Simulation summary

Cd3BeS2Se2 [Cmm2] by DFT (PBEsol) (remark: without LO-TO splitting) -> highest-frequency Γ mode without LO–TO splitting 482 1/cm
AlB3N4 [P-6m2] by rev-vdW-DF2 -> V/N 10.7 Å3/atom
W2Ta [Fmmm] by DFT (PBE) -> crystallographic density Dx 18.15 g cm⁻³, average nearest-neighbor distance 2.752 Å, a-axis length 3.213 Å, unit-cell parameter b 4.588 Å, lattice constant c 13.62 Å, average nearest-neighbor distance at the 8-coordinate Ta site 2.804 Å
L10 NiFe [P4/mmm], uniaxial strain ∥ [001]: -0.75% by DFT (PBE) -> net magnetization 1.65 μB per atom; vs measured: unstrained Fe0.5Ni0.5 (alloy, Fm-3m): saturation moment per atom = 1.56 μB (single crystal, 300 K, disordered, volume magnetization)
GeSiO4 [P3], ordering with P3 symmetry, 50% of pairs unlike by rigid-ion Morse (force field) -> ΔE vs. P321 order -4.774 meV/atom
LaPrCl6 [P-6] by DFT (PBEsol) -> a-axis length 7.405 Å, lattice constant c 4.251 Å, crystallographic density Dx 4.051 g cm⁻³, average nearest-neighbor distance 2.887 Å, distance from praseodymium to the closest atom in its first coordination shell 2.872 Å, d_max from Pr to its first coordination shell 2.909 Å
TaGa3 [I4/mmm], at 6 GPa by r2SCAN meta-GGA -> V/N 15.1 Å3/atom; vs measured: TaGa3 (I4/mmm) at ambient pressure: volume = 16.05 Å³/atom (diffraction)
fcc Pt by DFT (PBEsol) -> a-axis length 3.916 Å, crystallographic density Dx 21.57 g cm⁻³, average nearest-neighbor distance 2.769 Å; vs measured: a = 3.931 Å (fcc, 298 K), density = 21.5 g/cm³ (native platinum)
rock-salt ZrN [Fm-3m] by WC (remark: doubtful) -> Fermi velocity averaged over the Fermi surface 10.35 10⁵ m/s
In2SeS [P-6m2] by PBE+D3(BJ) -> computed band gap 0.44 eV
Au3TaS2Te2 [Cmm2] by DFT (PBE) -> hole effective mass (harmonic mean over directions) 0.355 m0
In3BN4 [Pm] by DFT (PBE) -> a-axis length 5.379 Å, unit-cell parameter b 3.400 Å, lattice constant c 5.821 Å, crystallographic density Dx 6.416 g cm⁻³, average nearest-neighbor distance 1.875 Å, cell angle beta (conventional cell) 91.16 deg
MnFe2PdNi8 [P4mm], +1.5% [001] uniaxial strain, lateral dimensions fixed by DFT (PBE) -> net magnetization 1.20 μB per atom
Cu3Au-type PdAu3, uniaxial strain ∥ [001]: +3% by WC -> average DOS within approximately ±0.2 eV of the Fermi level 0.330 states/eV per atom
GaAlB2N4 [Cm], ordering with Cm symmetry, 46% of pairs unlike by DFT (PBEsol) -> E_rel (reference: Cm ordering, 54% unlike pairs) 50.55 meV/atom
cubic perovskite CsCdBr3 [Pm-3m] by r2SCAN meta-GGA -> crystallographic density Dx 4.714 g cm⁻³, average nearest-neighbor distance 3.004 Å, a-axis length 5.549 Å, average nearest-neighbor distance at the 6-coordinate Cd site 2.774 Å; vs measured: a = 5.33 Å (diffraction); CsCdBr3 (hexagonal, P63/mmc): density = 4.77 g/cm³
Ag2HfMoO6 [R-3] by DFT (PBEsol) -> crystallographic density Dx 8.144 g cm⁻³, average nearest-neighbor distance 2.018 Å, a-axis length 5.463 Å, lattice constant c 13.87 Å, mean first-shell distance at the Ag site 2.474 Å
GeSi7C8 [Cm] by PBE0@PBE -> computed band gap 3.73 eV
Ga3AlSb4 [P3m1] by DFT (PBE) -> bulk elastic modulus 45 GPa
TaAs [I41md], ε_biax = +3% in the (110) plane, all other strains zero by PET-OMat-S (machine-learned potential) (remark: without LO-TO splitting) -> highest-frequency Γ mode without LO–TO splitting 239 1/cm; vs measured: TaAs (I41md): highest zone-centre phonon = 261 cm⁻¹ (at room temperature, by polarised Raman scattering, on a single crystal)
InGaAsP [Pmm2] by DFT (PBE) -> crystallographic density Dx 4.826 g cm⁻³, average nearest-neighbor distance 2.485 Å, a-axis length 4.108 Å, unit-cell parameter b 4.136 Å, lattice constant c 5.881 Å, average nearest-neighbor distance at the 4-coordinate P site 2.503 Å
Pb2ZrTiO6 [Pmm2] by vdW-DF -> V/N 14.8 Å3/atom
IrPtCoAl3 [P4mm], uniaxial strain ∥ [100]: -0.8% by DFT-LDA -> average DOS within approximately ±0.2 eV of the Fermi level 0.362 states/eV per atom
TiIr2Al [P4/mmm] by DFT-LDA -> enthalpy of formation -0.96 eV atom⁻¹
Hg6S2Se3Te [P3m1], (0001) in-plane biaxial strain of -2% by r2SCAN meta-GGA -> a-axis length 4.268 Å, lattice constant c 21.80 Å, crystallographic density Dx 7.881 g cm⁻³, average nearest-neighbor distance 2.617 Å, distance from tellurium to the closest atom in its first coordination shell 2.779 Å, d_max from Te to its first coordination shell 2.815 Å
RuPdAl2 [P4/mmm], constrained to the RuNiAl2 lattice by DFT-LDA -> average nearest-neighbor distance 2.498 Å, average nearest-neighbor distance at the 14-coordinate Pd site 2.706 Å
Fe6AlSbN2 [Fm-3m] by DFT (PBE) -> enthalpy of formation -0.08 eV atom⁻¹
Cd4Zn2SSe5 [P3m1], (0001) in-plane biaxial strain of -0.5% by DFT (PBEsol) -> hole effective mass (harmonic mean over directions) 0.225 m0, strain energy Es 0.472 meV/atom, mean biaxial stress (tension positive) -0.462 GPa
Ga2SeS [P63mc], uniaxial strain ∥ [1-100]: -1% by PBEsol+D3 -> computed smallest valence-to-conduction band gap at the same k-point 1.232 eV
Pb2GeSi [R3m] by DFT (PBE) -> bulk elastic modulus 38 GPa
wurtzite SiGe [P63mc] by GFN1-xTB (tight binding) -> V/N 23.2 Å3/atom
Mg2SnSiO6 [R3], uniaxial strain ∥ [0001]: +1.2% by PBE+D3(BJ) -> V/N 10.1 Å3/atom